SevenNet-0 (machine-learned potential) predicts that ZrGeSi$_{2}$O$_{8}$ (C2/m) (remark: without LO-TO splitting) has a maximum zone-center phonon frequency (no LO-TO splitting) of 854 cm^-1.
GGA-PBEsol gives Li2SrSnS4 (I-42m) (at 1 GPa) (remark: without LO-TO splitting) a maximum zone-center phonon frequency (no LO-TO splitting) of 387 cm^-1.
PET-OMAD-S (machine-learned potential) gives Si$_{3}$C (R3m) (remark: without LO-TO splitting) a maximum zone-center phonon frequency (no LO-TO splitting) of 721 cm^-1.
Vashishta (force field) predicts that SiO$_{2}$ (P6$_{2}$22) ((10$\bar{1}$0)-plane biaxial strain: -3%) (remark: without LO-TO splitting) has a maximum zone-center phonon frequency (no LO-TO splitting) of 675 cm^-1. Measurements on unstrained SiO2 (P42/mnm) find a highest zone-centre phonon of 966.2 cm⁻¹ (Raman).
GGA-PBEsol gives a sheet of WSSe (-1.5% in-plane biaxial strain) (remark: without LO-TO splitting) a maximum zone-center phonon frequency (no LO-TO splitting) of 425 cm^-1.
PBE+D3(BJ) predicts that 1T-SnSe$_{2}$ (P$\bar{3}$m1) (remark: without LO-TO splitting) has a maximum zone-center phonon frequency (no LO-TO splitting) of 240 cm^-1.
SevenNet-0 (machine-learned potential) predicts that Ag$_{2}$GeS$_{3}$ (Cc) (remark: without LO-TO splitting) has a maximum zone-center phonon frequency (no LO-TO splitting) of 383 cm^-1.
PET-OMAD-S (machine-learned potential) gives NaYAsBr (R3m) (remark: without LO-TO splitting) a maximum zone-center phonon frequency (no LO-TO splitting) of 207 cm^-1.